{"compound": "Ag3Au2Sn", "space_group": "C2, monoclinic", "method": "DFT-PBEsol", "calculated E_gap [eV]": 0.00}
{"compound": "Nb2Fe", "space_group": "P-3m1, trigonal", "system": "at 2.5 GPa", "method": "DFT-PBEsol", "lowest optical phonon frequency at Γ (imaginary shown as negative) [cm-1]": 175.0}
{"compound": "KAgB2O4", "space_group": "Cm", "method": "DFT (r2SCAN)", "E_f [eV/atom]": -1.95}
{"compound": "HfTiSi", "space_group": "P-62m, hexagonal", "method": "PET-OMat-S (machine-learned potential)", "average volume per atom [Å³ per atom]": 17.3}
{"compound": "Ca3PdAg2", "space_group": "P4/mmm, tetragonal", "method": "DFT-PBEsol", "remark": "without LO-TO splitting", "ω_max(Γ) [cm-1]": 221}
{"compound": "Y4Fe4B3C", "space_group": "I4mm, tetragonal", "method": "DFT (r2SCAN)", "mean density of states in a window of roughly ±0.4 eV centred on EF [states/eV per atom]": 0.592, "spin polarization near the Fermi level [%]": -34.62, "Γ-point frequency of the computational cell's topmost phonon branch [cm-1]": 545.3, "maximum spin magnetic moment on a single atom [μ_B]": 1.682, "formation energy referenced to the P4/nmm phases of YFeB and YFeC [meV atom⁻¹]": -2.670}
{"compound": "Ta2WNb3", "space_group": "Amm2, orthorhombic", "method": "PET-MAD-S 1.6 (machine-learned potential)", "E_f [eV/atom]": -0.01}
{"compound": "ScNiAs", "space_group": "F-43m, cubic", "method": "PET-OMat-S (machine-learned potential)", "longitudinal wave velocity of the polycrystalline aggregate [km/s]": 5.836, "aggregate shear-wave velocity VS [km/s]": 3.501, "elastic-constant Debye temperature TD [K]": 453.0}
{"compound": "CdSiN2", "space_group": "I-42d, tetragonal", "system": "at 10 GPa", "method": "DFT (LDA)", "average volume per atom [Å³ per atom]": 10.9}
{"compound": "Mg3Ir2Cu", "space_group": "Cmmm, orthorhombic", "method": "AM05", "calculated E_gap [eV]": 0.00}
{"compound": "Rb2PtH4", "space_group": "I4/mmm, tetragonal", "method": "hybrid DFT (HSE06)", "calculated direct gap Eg,dir [eV]": 3.708}
{"compound": "NaTlCdTe2", "space_group": "C2/m, monoclinic", "method": "PET-OMAD-S (machine-learned potential)", "E_f [eV/atom]": -0.49}
{"compound": "Sr2NiCuSb2", "space_group": "P-6m2", "method": "HISS", "lowest optical phonon frequency at Γ (imaginary shown as negative) [cm-1]": 62.24}
{"compound": "MgGeO3", "space_group": "R32", "method": "DFT-PBEsol", "average volume per atom [Å³ per atom]": 9.7, "expt.": "MgGeO3 (C2/c): volume 10.88 Å³/atom (293 K, diffraction)"}
{"compound": "HfAsN", "space_group": "P4/nmm, tetragonal", "method": "hybrid DFT (HSE06)", "average volume per atom [Å³ per atom]": 16.5}
{"compound": "ordered Mg0.5Cd0.5Se", "space_group": "P-4m2, tetragonal", "system": "-0.75% biaxial strain in the (100) plane", "method": "DFT-PBEsol", "lowest optical phonon frequency at Γ (imaginary shown as negative) [cm-1]": 38.65, "direction-averaged optical dielectric constant": 6.000, "zero-frequency electronic refractive index (directional average)": 2.449}
{"compound": "Pb3SnSe4", "space_group": "R-3m, rhombohedral", "method": "GFN1-xTB (tight binding)", "average volume per atom [Å³ per atom]": 25.0}
{"compound": "HfV2N", "space_group": "P4/nmm, tetragonal", "method": "DFT-PBEsol", "E_f [eV/atom]": -0.95}
{"compound": "Ti2MoAu", "space_group": "P4/mmm", "method": "hybrid DFT (HSE06)", "remark": "without LO-TO splitting", "ω_max(Γ) [cm-1]": 321}
{"compound": "YHfPt4Zn2", "space_group": "P-6m2, hexagonal", "method": "PET-OMat-S (machine-learned potential)", "remark": "without LO-TO splitting", "ω_max(Γ) [cm-1]": 210}
{"compound": "In4Bi3P", "space_group": "P-43m, cubic", "method": "PET-OMAD-S (machine-learned potential)", "bulk modulus [GPa]": 41}
{"compound": "BN", "space_group": "F-43m", "system": "+2.4% uniaxial strain along [001]", "method": "hybrid DFT (HSE06)", "average volume per atom [Å³ per atom]": 5.9, "expt.": "unstrained BN (F-43m): volume 5.91 Å³/atom (diffraction)"}
{"compound": "Ga3B4P7", "space_group": "I-4m2, tetragonal", "system": "at 6 GPa", "method": "hybrid DFT (HSE06)", "calculated direct gap Eg,dir [eV]": 0.990}
{"compound": "K2HfWO6", "space_group": "Fm-3m, cubic", "method": "hybrid DFT (HSE06)", "elastic-constant Debye temperature TD [K]": 590.2}